Simulation summary

Task: estimate the HSE result for GeSe (R$\bar{3}$m, no. 166) (fixed GeTe cell).
Answer: theoretical E$_{gap}$ 0.67 eV
In experiments on unstrained GeSe (Pnma), the band gap is 1.13 eV (single crystal, room-temperature absorption).

Q: What does LDA give for TiNbVW (F-43m) (at 3 GPa)?
A: The theoretical E$_{gap}$ is 0.00 eV.

Task: estimate the OFR2 result for Ba2Au (Fm-3m).
Answer: theoretical E$_{gap}$ 0.00 eV

Q: What does DD-RSH-CAM give for Na2TlPBr6 (R-3)?
A: The theoretical E$_{gap}$ is 3.39 eV.

Task: estimate the HSE result for BeHgMg$_2$S$_4$ (R3m, no. 160).
Answer: theoretical E$_{gap}$ 2.30 eV

Q: What does GGA-PBEsol give for Ba$_2$Bi$_2$O$_5$ (P4/mmm, no. 123)?
A: The theoretical E$_{gap}$ is 0.00 eV.

Task: estimate the WC result for Fe$_2$Co$_3$Ni (C2/m, no. 12).
Answer: theoretical E$_{gap}$ 0.00 eV

Q: What does HSE give for MgPb$_2$SnSe$_2$S$_2$ (P2/m, no. 10)?
A: The theoretical E$_{gap}$ is 0.18 eV.

Q: What does PBE0 give for KTl$_2$InBr$_4$ (P2/m, no. 10)?
A: The theoretical E$_{gap}$ is 3.16 eV.

Q: What does HSE give for Ag$_8$CuNi (Cmmm, no. 65) (under biaxial strain of +3% in the (001) plane)?
A: The theoretical E$_{gap}$ is 0.00 eV.

Task: estimate the GGA-PBEsol result for La$_3$As$_2$Te (Immm, no. 71).
Answer: theoretical E$_{gap}$ 0.00 eV

Task: estimate the HSE result for LaSc$_5$O$_9$ (Cm, no. 8) (-2.4% [010] uniaxial strain, lateral dimensions fixed).
Answer: theoretical E$_{gap}$ 4.65 eV